Computed values

| compound | symmetry | measured | theory | remark | magnetic moment [μB/atom] |
|---|---|---|---|---|---|
| Cs2Pb2O3 | P-1 | - | HSE | - | 0.0 |
| Nd3BeAlS7 | P63 | - | r²SCAN | 4f moments left out | 0.0 |
| ZrTiN2 | Fd-3m | - | r²SCAN | - | 0.0 |
| germanium disulfide | P-3m1, No. 164 | - | r²SCAN | - | 0.0 |
| Ba7Bi8GeCl40 | P2 | - | HSEsol | - | 0.0 |
| delafossite cuprous ferrite | R-3m, No. 166 | saturation moment per atom 1.25 μB (delafossite, rhombohedral, powder, in a saturating field, 8 K, pulsed-field magnetization) | r2SCAN+U | - | 0.0 |
| Ca3Cd7(OH)10Cl10 | P21/m, No. 11 | - | HSE06+D3 | - | 0.0 |
| TaIr2Ga2 | I4/mmm, No. 139 | - | r²SCAN | - | 0.0 |
| Pb7SnTe8 | Fm-3m, No. 225 | - | r2SCAN+rVV10 | - | 0.0 |
| Ni6Mo2Sb2O17 | R32, No. 155 | - | r2SCAN+U+rVV10 | the magnetic order is undecided | 0.1 |
| ZnTiSiO5 | Cc, No. 9 | - | r²SCAN | - | 0.0 |
| RbBa3NbO6 | R-3c, No. 167 | - | r²SCAN | - | 0.0 |